KGaH4 (Pnma): calculated and measured properties

Volume
- calculated, DFT-r2SCAN: 14.81 Å³/atom
- measured: 15.26 Å³/atom (diffraction)